First-principles data

lithium scandium niobium oxide (LiSc₂NbO₆) in R3 / MACE-MPA-0 (machine-learned potential) / volume: 12.0 Å³/atom
barium cadmium germanide (BaCd₂Ge₂) in Fmmm / PBEsol / volume: 24.3 Å³/atom; vs experiment: BaCd2Ge2 (I4/mmm): volume = 25.03 Å³/atom (298 K, diffraction)
Li₁₀N₃Br in P6̄m2, +2% biaxial strain in the (0001) plane / PBEsol+D3(BJ) / volume: 13.0 Å³/atom
ordered CdS₀.₈Se₀.₂ in Imm2 / Stillinger-Weber (force field) / volume: 25.4 Å³/atom
InAl2N3 in P-3m1 / rMS-RPBEl / volume: 9.9 Å³/atom
MgB₂GeN₄ in I4̄2m, -2.4% uniaxial strain along [100] / MACE-MPA-0 (machine-learned potential) / volume: 8.6 Å³/atom
V-Mo-W compound V₃MoW in Cmcm / r2SCAN / volume: 14.1 Å³/atom
W₂Ti₄C₅Si in P3m1 / r2SCAN+SOC / volume: 11.3 Å³/atom
In-Sn compound In₄Sn in C2/m / TM / volume: 25.2 Å³/atom
Ca2MgS3 in P-3m1 / PBEsol / volume: 20.6 Å³/atom
cadmium hafnium nitride (CdHfN₂) in R3̄m, -1.6% biaxial strain in the (0001) plane / HSE12 / volume: 12.2 Å³/atom
Cd₇S₂Se₃Te₂ in R3m / r2SCAN+rVV10 / volume: 29.1 Å³/atom
ordered Ba₀.₅Sr₁.₅Zn in P4mm, +1% uniaxial strain along [001] / PBEsol+D3(BJ) / volume: 34.4 Å³/atom
Lu₂S₂O₆ClF in Pm / SevenNet-0 (machine-learned potential) / volume: 17.8 Å³/atom
iron tetranitride (FeN₄) in P1̄, -2% biaxial strain in the (001) plane / PBEsol / volume: 7.0 Å³/atom
Mo-Pd compound MoPd₄ in R3̄m, +0.75% biaxial strain in the (0001) plane / HSE06 / volume: 15.1 Å³/atom
Mg-Y-Au-Cd compound MgYAu₂Cd₂ in P3̄m1 / HSE12s / volume: 21.5 Å³/atom
bismuth aluminum gallium oxide (Bi₄Al₃GaO₁₂) in P1̄ / r2SCAN+rVV10 / volume: 10.9 Å³/atom
BaPb4SnS6 in C2/m / HSE06 / volume: 27.4 Å³/atom
scandium zirconium nitride (ScZrN) in P6̄m2 / r2SCAN+D3(BJ)-ATM / volume: 15.8 Å³/atom
InAs in P42/mnm / SCAN+rVV10 / volume: 29.6 Å³/atom; vs experiment: InAs (F-43m): volume = 27.79 Å³/atom (diffraction)
lanthanum silver cadmium antimonide (LaAgCdSb₂) in P3m1, at 4 GPa / r2SCAN / volume: 27.0 Å³/atom
metallic silver (Ag) in Fm3̄m, +1.5% biaxial strain in the (110) plane / r2SCAN / volume: 17.6 Å³/atom; vs experiment: unstrained Ag (Fm-3m): volume = 17.05 Å³/atom (293 K, diffraction)
Sb4Se3 in R-3m, +1% uniaxial strain along [1-100] / MACE-MPA-0+D3(BJ) (machine-learned potential) / volume: 27.2 Å³/atom
YScO4 in Cm / LDA / volume: 11.1 Å³/atom
Al₃B₂P₃As₂ in R3m, +0.75% biaxial strain in the (0001) plane / HSE06 / volume: 17.9 Å³/atom
Ti2CS in R3m / LDA / volume: 11.9 Å³/atom; vs experiment: Ti2CS (P63/mmc): volume = 12.49 Å³/atom (diffraction)
Tl3VO4 in Imm2 / HISS / volume: 20.0 Å³/atom
W₂MoSiC₄ in P3m1 / PBEsol / volume: 12.0 Å³/atom
lutetium tin nitride (Lu₂SnN) in R3̄m / LDA / volume: 18.1 Å³/atom
Si₃Ge₂Sn in I4̄m2, +1.2% uniaxial strain along [001] / r2SCAN / volume: 23.2 Å³/atom
wurtzite BeO in P63mc, -1% uniaxial strain along [1-100] / PBEsol / volume: 6.8 Å³/atom; vs experiment: unstrained BeO (P63mc): volume = 6.90 Å³/atom (diffraction)